Formula & Space group & Method & Remark & Computed band gap [eV] & measured \\
\hline
strontium metavanadate & C2/m & HSE06 & - & 4.42 & - \\
IrSI & Pnma & HSE06 & - & 1.80 & - \\
AlV2S4 & I-4m2 & r²SCAN & - & 0.23 & - \\
cubic lutetium pyrogermanate & - & DD-r2SCANH with spin-orbit coupling & - & 6.47 & - \\
chalcostibite copper antimony disulfide & Pnma & r2SCANh & - & 1.55 & optical gap 1.4 eV (taken as an indirect edge, at an unstated temperature, by diffuse reflectance, on a powder) \\
ErTmN2 & R-3m & HSE06 & 4f levels left out & 0.97 & - \\
Rb2PbMgBr6 & C2/m & HSE06 & - & 4.17 & - \\
lithium orthogermanate & Cmcm & HSE06 & - & 6.21 & - \\
lithium thioantimonate & Pmn21 & TASK & - & 3.15 & - \\
antimony pentachloride & P63/mmc & HSE06 & - & 2.66 & - \\
Ag2AuSbS3 & Cc & HSE06 & - & 1.96 & - \\
BiCuP2Se6 & P-31c & HSE06 & - & 1.69 & band gap 1.2 eV (powder, 295 K, diffuse reflectance) \\
LiBeAsO3 & P21 & HSE06 & - & 5.72 & - \\
rhombohedral BiAlO3 & R3c & HSE06 & - & 3.95 & - \\
Tl2Cd2Te3 & P-4m2 & r²SCAN & - & 0.63 & - \\
LuOF & I41md & HSE06 & - & 5.72 & - \\